DFT results

2H-gallium(III) phosphide; LDA; computed largest energy gap near the Fermi level 1.303 eV; computed energy of the lowest unoccupied state relative to the highest occupied state 1.303 eV [experimental value: GaP (P63mc): band gap 2.19 eV (nanostructure, film, 10 K, photoluminescence excitation)]